{"formula": "Cr₃Mo₃Ge₂", "sg": "R-3", "case": "superlattice with a 2 + 2 repeat", "xc": "HSE06", "formation energy [eV/atom]": 0.31}
{"formula": "KCuC₂", "sg": "P4/mmm", "xc": "PBEsol+D3", "formation energy [eV/atom]": 0.42}
{"formula": "KRbGd₂Se₂S₂", "sg": "P2/m", "case": "superlattice with a 1 + 1 repeat", "xc": "r2SCAN", "remark": "doubtful: it includes the strain energy of another functional's geometry", "formation energy [eV/atom]": -2.05}
{"formula": "BaSrCoGe", "sg": "Pm", "case": "superlattice with a 1 + 1 repeat", "xc": "r2SCAN", "formation energy [eV/atom]": -0.17}
{"formula": "TiSnS4", "sg": "Imma", "case": "1 + 1 superlattice", "xc": "LDA", "remark": "doubtful: it includes the strain energy of another functional's geometry", "formation energy [eV/atom]": -0.89}
{"formula": "TaWRu₄In₂", "sg": "R-3m", "case": "superlattice with a 1 + 1 repeat", "xc": "r²SCAN+rVV10", "remark": "doubtful: it includes the strain energy of another functional's geometry", "formation energy [eV/atom]": -0.17}
{"formula": "BaPbTi₂S₆", "sg": "P4/mmm", "case": "superlattice with a 1 + 1 repeat", "xc": "HSE06", "formation energy [eV/atom]": -1.33}
{"formula": "AgCdInS₃", "sg": "Cm", "xc": "HSE06", "formation energy [eV/atom]": -0.60}
{"formula": "ordered Cd₀.₅Hg₀.₅S", "sg": "R-3m", "xc": "HSE06", "formation energy [eV/atom]": -0.32}
{"formula": "Rb₂Pt₃Se₂S₂", "sg": "Fmm2", "case": "superlattice with a 1 + 1 repeat", "xc": "PET-OMat-S (machine-learned potential)", "formation energy [eV/atom]": -0.69}
{"formula": "YRh", "sg": "P63/mmc", "xc": "PBEsol", "formation energy [eV/atom]": -0.69, "measured": "YRh (Pm-3m): formation enthalpy = -152 kJ/mol"}
{"formula": "FeCl₂ (iron dichloride)", "case": "2D sheet", "xc": "r2SCAN", "remark": "doubtful: it includes the strain energy of another functional's geometry", "formation energy [eV/atom]": -1.05}